Calculated properties

CaFePtSi2 (I-4m2) by MACE-MPA-0 (machine-learned potential) (remark: without LO-TO splitting) → highest Γ-point phonon frequency 352 cm^-1
NbVRe2 (Fm-3m) by MACE-MPA-0 (machine-learned potential) (remark: without LO-TO splitting) → highest Γ-point phonon frequency 247 cm^-1
BaAg2PtAu (I4mm) by MACE-MPA-0 (machine-learned potential) (remark: without LO-TO splitting) → highest Γ-point phonon frequency 129 cm^-1
CsAuCuTe2 (Cmme) by DFT-HSE06 (remark: doubtful: it relaxed to a cell whose proportions differ from the given one's by over 8%; without LO-TO splitting) → highest Γ-point phonon frequency 194 cm^-1
BCl (P42/nmc), at 1 GPa by r²SCAN+D3(BJ) (remark: without LO-TO splitting) → highest Γ-point phonon frequency 1385 cm^-1 [measured: BCl (P42/nmc) at ambient pressure: highest zone-centre phonon 1302 cm⁻¹ (Raman and infrared spectroscopy)]
Rh3Al5 (P4mm) by PET-OMat-S (machine-learned potential) (remark: without LO-TO splitting) → highest Γ-point phonon frequency 365 cm^-1
VRu (Cmmm) by DFT-r2SCAN (remark: without LO-TO splitting) → highest Γ-point phonon frequency 270 cm^-1
HfZr2N (C2), uniaxial strain ∥ [100]: -1% by DFT-PBEsol (remark: without LO-TO splitting) → highest Γ-point phonon frequency 527 cm^-1
BaRu2Sb2 (I4/mmm) by DFT-PBEsol (remark: without LO-TO splitting) → highest Γ-point phonon frequency 244 cm^-1
CsLiZnS2 (I-4m2) by DFT-r2SCAN (remark: without LO-TO splitting) → highest Γ-point phonon frequency 415 cm^-1
YCuOSe (P4/nmm), at 5 GPa by DFT-r2SCAN (remark: without LO-TO splitting) → highest Γ-point phonon frequency 551 cm^-1
ZrNi6Al (P4/mmm), ε_biax = +3% in the (110) plane, all other strains zero by DFT-r2SCAN (remark: without LO-TO splitting) → highest Γ-point phonon frequency 300 cm^-1